monoclinic RbAuI3 (#12) / rVV10 / theoretical minimum direct band gap: 0.821 eV
hexagonal YRe2(10-10) surface (#194), 4.7 Å thick layer / DFT (PBE) / electronic density of states near the Fermi level (within about 0.2 eV): 0.944 states/eV per atom
PdCoO2 delafossite(11-20) surface, 8.4 Å thick layer / DFT-LDA / vacuum work function: 5.0 eV; vs expt.: PdCoO2 (R-3m): work function 7.8 eV (single crystal, (0001) face, scanning tunnelling microscopy)
orthorhombic Cd3ZnSeS3 (#25) / DFT (PBE) / D_calc: 4.734 g cm⁻³ / ⟨d_NN⟩: 2.478 Å / lattice parameter along the a axis: 4.153 Å / cell parameter along the b axis: 8.273 Å / cell parameter along the c axis: 5.898 Å / average distance between Se and its 4 nearest neighbours: 2.581 Å
trigonal InAlSb2(11-20) surface (#156), 6.7 Å thick layer / SCAN / ionization energy: 5.1 eV
tetragonal GeO2(110) surface, 15.9 Å thick layer / DFT (PBE) / ionization energy: 7.8 eV
Co3NiB2 (Cmmm) / SevenNet-0 (machine-learned potential) / enthalpy of formation: -0.3 eV per atom
orthorhombic NbSn2(010) surface (#70), 5.0 Å thick layer / r2SCAN+rVV10 / vacuum work function: 4.1 eV
sinoite (Si2N2O), (010) slab, 8.3 Å thick layer / DFT (PBE) / ⟨d_NN⟩: 1.663 Å / slab thickness d between the centres of the outermost atoms: 7.017 Å / shortest interatomic contact: 1.619 Å
tetragonal Ga8AlInAs10 (#81) / GFN1-xTB (tight binding) / average volume per atom: 24 Å³ per atom
tetragonal BaCdPF (#129) / SevenNet-l3i5 (machine-learned potential) / enthalpy of formation: -1.8 eV per atom
Laves phase CsBi2 (#227), neutral Cs vacancy (VCs), cesium-rich, 24 atoms/cell / SevenNet-l3i5 (machine-learned potential) / E_f: 1.2 eV
CsCl-type TlI(110) surface (#221), 11.9 Å thick layer / DFT (PBEsol) / ionization energy: 5.4 eV; vs expt.: TlI (Cmcm): ionisation energy 5.6 eV (photoelectric emission)
orthorhombic Na3PN2O6(010) surface (#44), 15.7 Å thick layer / HSE06@PBE / theoretical minimum direct band gap: 4.163 eV
trigonal InGaAlN3 (#156), C-on-N substitution (CN) (next to 1 Al and 3 Ga), doped with 16.7% carbon / r2SCAN meta-GGA (remark: doubtful) / net μ_spin per cell: 0.304 μB / highest spin magnetic moment among all atomic sites: 0.087 μB
Sb2SeTe2, sheet / r2SCAN meta-GGA (remark: doubtful) / electron affinity χ: 4.5 eV
trigonal GaAl3N3P (#156), neutral N vacancy (VN) (next to 1 Al and 3 Ga), 32-atom supercell, referenced to the pure elements / r2SCAN meta-GGA (remark: doubtful: it includes the strain energy of another functional's geometry) / E_f: 3.4 eV
2H-TaS2, sheet, 2L / PBE+D3(BJ) / ⟨d_NN⟩: 2.468 Å / separation of the outermost nuclei along the surface normal: 9.027 Å / average interlayer spacing: 5.886 Å
tetragonal SnSe2(110) surface (#122), 22.3 Å thick layer / r2SCAN meta-GGA / E_surf: 0.5 J m⁻²
tetragonal InAlPSb (#115), neutral P-on-Sb antisite (PSb), 32-atom supercell, referenced to the pure elements / MACE-MPA-0 (machine-learned potential) / E_f: -0.6 eV
orthorhombic NbMo3S8 (#25), neutral S vacancy (VS) (site 4 of 4), 24-site supercell / r2SCAN+D3(BJ) / electronic density of states near the Fermi level (within about 0.4 eV): 0.307 states/eV per atom
rhombohedral TiTaSi2 (#166) / r2SCAN meta-GGA / electronic density of states near the Fermi level (within about 0.2 eV): 0.566 states/eV per atom / mean Fermi velocity ⟨v_F⟩: 4.283 10⁵ m/s
orthorhombic GaAl3PSbAs2 (#38) / DFT (PBE) / average distance between As and its 4 nearest neighbours: 2.500 Å
trigonal MgSiN2 (#156) / SevenNet-0+D3(BJ) (machine-learned potential) / average volume per atom: 11 Å³ per atom